DFT results

| crystal | space group | system | functional | remark | result | expt. |
|---|---|---|---|---|---|---|
| orthorhombic dimagnesium silicate | Cmc2_1, no. 36 | Nb_Si, 1 of 6 replaced | MVS | - | total spin magnetic moment of the cell 1.001 μ_B; largest on-site spin moment 0.723 μ_B | - |
| triclinic Cu2C3S3 | P-1, no. 2 | Be_S (site 1 of 3), 1 of 12 replaced | PET-OMat-S (machine-learned potential) | - | substitution energy 1.68 eV | - |
| rhombohedral Be2Zn3Se5(11-20) surface | R3m, no. 160 | slab thickness = 7.7 Å | r2SCAN | - | E_surf 0.38 J m-2 | - |
| monoclinic SrBi2O4 | C2/m, no. 12 | Se_Bi (site 2 of 2), 1 of 8 replaced | LDA | doubtful: a missing or small moment may come from starting with too little spin, or none | theoretical largest E_g near the Fermi energy 2.079 eV; theoretical HOMO-LUMO gap 0.000 eV | - |
| triclinic Ag2ZnSiS2Se2 | P1, no. 1 | - | HSE06 | - | mean atomic volume 22.6 A^3/atom | - |
| tetragonal Sc2PAs | P4/mmm, no. 123 | Sn_As, 1 of 8 replaced | r2SCAN-L | doubtful: it includes the strain energy of another functional's geometry | substitution energy 2.95 eV | - |
| cubic manganese metal(111) surface | Pm-3n, no. 223 | slab thickness = 5.4 Å | PBEsol+DMFT | - | theoretical bandgap energy 0.00 eV | bulk Mn (P4132): band gap = 0 eV (a metal, no gap) |
| tetragonal GaAl3N4 | I-42m, no. 121 | neutral V_Al (site 1 of 2), 40-site supercell, all Δμ = 0 relative to the elemental phases | MACE-MPA-0+D3(BJ) (machine-learned potential) | - | defect formation enthalpy ΔH_f 8.87 eV | - |
| InGaZnO4 | R3m | substitutional B on the Zn site, site fraction 1/4 | HSE06 | doubtful: it includes the strain energy of another functional's geometry | substitution energy 0.37 eV | - |
| orthorhombic KLiCu2Br4(001) surface | I222, no. 23 | slab thickness = 4.2 Å | LDA | doubtful: it includes the strain energy of another functional's geometry | E_surf 0.25 J m-2 | - |
| tetragonal LiCd2GaS4 | I-42m, no. 121 | - | PBEsol | - | bulk modulus B_0 53 GPa | - |
| tetragonal Mg2Pt9Ni | P4/mmm, no. 123 | neutral Pt_Mg, 48-site supercell, all Δμ = 0 relative to the elemental phases | PBEsol | - | defect formation enthalpy ΔH_f 2.37 eV | - |